DFT results

Measurements on MgO (Fm-3m) find an electron affinity of 1.2 eV. According to DFT-PBEsol, the wurtzite magnesia (11-20) surface (space group P63mc, no. 186) (8.3 Å film) has a CBM depth below vacuum of 2.58 eV.
According to DFT-PBE, ScGa3O6 (space group R-3, no. 148) (remark: doubtful: it includes the strain energy of another functional's geometry) has an E_mix (ref. Ga2O3 and Sc2O3, both R-3) of 19.76 meV/atom.
According to DFT (LDA), the InGa5As6 (010) surface (space group Cm, no. 8) (12.4 Å film) has an ionization potential of 5.12 eV.
According to DFT-PBEsol, Mg3H2Cl4 (space group I4/mmm, no. 139) has a cell volume per atom of 21.4 Å^3/atom.
At the DFT-PBEsol level, the (100) surface of WMoSi4 (space group C2/m) (11.7 Å film) shows a calculated VBM–CBM gap of 0.00 eV.
At the WC level, the (0001) surface of Fe3Sn (space group P63/mmc) (4.3 Å film) shows a WF of 4.39 eV.
At the DFT-PBE level, neutral antisite germanium on the selenium sublattice (Ge(Se)) in SnGe2SeTe2 (space group P3m1, no. 156) (24-atom cell) shows a mean radial shift ⟨Δr⟩ of the defect's first neighbours (negative if inward) of -0.112 angstrom and a greatest distance moved by any host atom of 0.121 angstrom.
According to DFT-r2SCAN, CoNiCu (space group I4mm, no. 107) has a magnetic moment of 0.82 Bohr magnetons per atom.
At the DFT-HSE06 level, Ti2N2ClBr (space group Pmm2) shows a calculated direct band gap of 1.593 eV.
According to DFT-PBE, the (110) surface of cadmium(II) oxide (CdO) (space group Fm-3m, no. 225) (5.1 Å film) has a WF of 4.80 eV.
According to DFT-r2SCAN, a sheet of Cr2I3Br3 (remark: doubtful) has a CBM depth below vacuum of 5.08 eV.
At the DFT (LDA) level, the CrB-type calcium monosilicide (100) surface (6.7 Å film) shows an electronic DOS in a window of about ±0.2 eV centered on the Fermi energy of 0.767 states/eV per atom.
At the DFT-PBEsol level, F substituting for O (site 1 of 3) in GeSi3O8 (space group C2/m) (1 in 24) shows a length of lattice vector a of 8.544 angstrom, a length of lattice vector b of 5.519 angstrom, a lattice parameter c of 4.292 angstrom, an average distance from the dopant site to its 3 nearest neighbors of 1.958 angstrom and a relative change in volume per atom of 2.402 %.
According to DFT-HSE06, SnGe2O6 (space group C2) has a calculated VBM–CBM gap of 4.26 eV.
According to HSE06@PBE, a two-dimensional structure of TaNbMo2O11 (space group R3m, no. 160) (2 layers) has a calculated VBM–CBM gap of 4.10 eV.
When undoped SiC (phase not stated) is measured, the band gap is 3.2 eV. At the mBJ level, the neutral copper interstitial (Cu(i)) in carborundum (SiC) (space group Imm2, no. 44) (30-atom cell) shows a calculated largest spacing between adjacent energy levels near the Fermi level of 0.292 eV and a calculated electronic gap between occupied and empty levels of 0.000 eV.
At the DFT-r2SCAN level, substitutional germanium on the nitrogen site (Ge(N)) in In4NPAs2 (space group P1, no. 1) (1 in 4) (remark: doubtful: the average over energy may be far from the value at the Fermi level itself, and can even change the other way) shows an electronic DOS in a window of about ±0.4 eV centered on the Fermi energy of 0.149 states/eV per atom.
According to r2SCAN+D3(BJ), the (001) surface of Al (space group Fm-3m) (6.0 Å film) has an electronic DOS in a window of about ±0.2 eV centered on the Fermi energy of 0.299 states/eV per atom.
At the WC level, the (010) surface of Li5AlO4 (space group Pmmn) (12.8 Å film) (remark: doubtful: it includes the strain energy of another functional's geometry) shows an E_surf of 1.04 J m⁻².
According to DFT-PBEsol, the (11-20) surface of TiTaSi2 (space group P-6m2) (5.8 Å film) has an electronic DOS in a window of about ±0.2 eV centered on the Fermi energy of 0.775 states/eV per atom.
In experiments on MgZnO2 (alloy, P63mc), the band gap is 4.5 eV (film). At the revPBE+D3(BJ) level, the MgZnO2 (010) surface (space group Pmc21, no. 26) (5.7 Å film) shows a calculated direct band gap of 2.585 eV.
At the DFT-PBEsol level, IrPtGeSi (space group Pmc21, no. 26) shows a lowest zone-centre optic mode frequency (negative when imaginary) of 53.93 cm-1.
At the DFT-PBE level, substitutional nitrogen on the oxygen site (N(O)) (site 2 of 2) in MgSeO (space group R3, no. 146) (1 in 8) shows a calculated largest spacing between adjacent energy levels near the Fermi level of 0.928 eV and a calculated electronic gap between occupied and empty levels of 0.000 eV.
According to DFT (LDA), the CuInPI (11-20) surface (space group R3m, no. 160) (10.3 Å film) has an ionization potential of 5.10 eV.